GGA-PBEsol run on C5SnN8 (space group I-4), at p = 3 GPa finished: a-axis lattice constant = 6.561 Å, lattice parameter c = 5.551 Å, crystal density = 4.043 g/cm³, mean nearest-neighbor separation = 1.386 Å, shortest Sn–neighbor distance in the first coordination shell = 2.043 Å, d_max from Sn to its first coordination shell = 2.043 Å
rev-vdW-DF2 run on W2NbReS8 (space group P3m1) finished: average DOS within approximately ±0.4 eV of the Fermi level = 0.380 states/eV per atom, spin polarisation near the Fermi level = 3.34 %, maximum site-projected spin moment = 0.149 μ_B
MACE-MPA-0 (machine-learned potential) run on Ru3Co2 (space group P-3m1) finished: cell volume per atom = 14 Å³ per atom
r2SCAN+rVV10 run on WHfS2Se2 (space group Pm) finished: average DOS within approximately ±0.4 eV of the Fermi level = 0.467 states/eV per atom
optB88-vdW run on AsPSe3 (space group C2/m) (remark: without LO-TO splitting) finished: ω_max(Γ) = 321 cm⁻¹
GGA-PBEsol run on WMoS4 (space group P-6m2) finished: calculated band-gap energy = 0.9 eV [experiment: WMoS4 (alloy, P63/mmc): band gap = 1.4 eV (photoluminescence at ambient conditions)]
GGA-PBEsol run on KLaSn2O6 (space group P4/mmm) finished: cell volume per atom = 13 Å³ per atom
PBE+U run on LaMnF7 (space group P2_1) finished: net magnetization = 0.3 Bohr magnetons per atom
GGA-PBEsol run on Zr2NbV2Re (space group C2/m) finished: average DOS within approximately ±0.2 eV of the Fermi level = 1.129 states/eV per atom
GGA-PBEsol run on BaAgAs (space group P6_3/mmc), -3% isotropic strain within the (10-10) plane finished: cell volume per atom = 26 Å³ per atom [experiment: unstrained BaAgAs (P63/mmc): volume = 27.32 Å³/atom (diffraction)]
GGA-PBEsol run on Sn4SSe3 (space group P4/mmm), lattice fixed to that of Pb4SSe3 finished: mean nearest-neighbor separation = 2.994 Å, ⟨d⟩ from the Sn site to its 6 NNs = 3.028 Å
GGA-PBE run on WSeTe (space group P-6m2) (remark: doubtful: it includes the strain energy of another functional's geometry) finished: heat of formation = -0.2 eV atom⁻¹
DFT-LDA run on BAlP2 (space group R3m) finished: calculated direct band gap = 1.604 eV
DFT-LDA run on CrWCN (space group P3m1) finished: average DOS within approximately ±0.2 eV of the Fermi level = 0.508 states/eV per atom, mean Fermi velocity ⟨v_F⟩ = 3.597 10⁵ m/s
GGA-PBE run on Hf3Zr2C5 (space group C2/m) finished: average DOS within approximately ±0.2 eV of the Fermi level = 0.144 states/eV per atom
GGA-PBEsol run on chalcopyrite beryllium silicon nitride, uniaxially strained by +1.2% along [001] finished: cell volume per atom = 8 Å³ per atom [experiment: unstrained BeSiN2 (Pna21): volume = 8.36 Å³/atom (diffraction)]